DFT results

HfZr2N4 (space group Fd-3m) by r2SCAN meta-GGA => volume 13 Å3/atom
ordered HfI1.5Br1.5 (space group P-62m) by r2SCAN meta-GGA => volume 38 Å3/atom
Cr5O12 (space group R-3) by r²SCAN+U => volume 15 Å3/atom
Ga6Mn2P (space group Cmm2) by r2SCAN meta-GGA => volume 17 Å3/atom
CuSn3As5 (space group P1) by r²SCAN+rVV10 => volume 26 Å3/atom
Ti2W5Fe6 (space group R-3m) by DFT-LDA => volume 13 Å3/atom
AlMo2C MAX phase (space group P63/mmc) by r2SCAN meta-GGA => volume 13 Å3/atom
HgGe2Bi2 (space group P-3m1) by r²SCAN+rVV10 => volume 33 Å3/atom
AlCaGe3 (space group P-3m1) by r2SCAN meta-GGA => volume 23 Å3/atom
MgMn4Ge3 (space group P4/nmm) by r2SCAN meta-GGA => volume 17 Å3/atom
WTa (space group Fd-3m) by r2SCAN meta-GGA => volume 17 Å3/atom
Ni2Y2S5 (space group Cmc21) by r²SCAN+rVV10 => volume 18 Å3/atom
Pd2Ir2S5 (space group Pbcn) by r²SCAN+rVV10 => volume 17 Å3/atom
Ni9ZrHf2 (space group R-3m) by r2SCAN meta-GGA => volume 13 Å3/atom
C28H30O2N8Se8S4 (space group P-1) by HSE06+D3 => volume 12 Å3/atom
MnGeTeO6 (space group P-31c) by r²SCAN+U+rVV10 => volume 11 Å3/atom
NiLa2Ba2As4 (space group Ibam) by r2SCAN meta-GGA => volume 30 Å3/atom
FeBe3 (space group P3m1) by r2SCAN meta-GGA => volume 8 Å3/atom
ScFeGeSe5 (space group P-1) by r²SCAN+rVV10 => volume 25 Å3/atom
SnAlO2 (space group P1) by r²SCAN+rVV10 => volume 14 Å3/atom
V3Sb2 (space group P21/m), no spin by r²SCAN+rVV10 => volume 17 Å3/atom
lithium cyanide (LiCN) (space group Cmcm) by r2SCAN meta-GGA => volume 8 Å3/atom [lab value: LiCN (Pnma): volume 17.69 Å³/atom (diffraction)]
ordered AgGa0.5Al0.5O2 (space group Pbcn) by r2SCAN meta-GGA => volume 11 Å3/atom
Sr3MgTcO6 (space group R-3c) by r2SCAN meta-GGA => volume 14 Å3/atom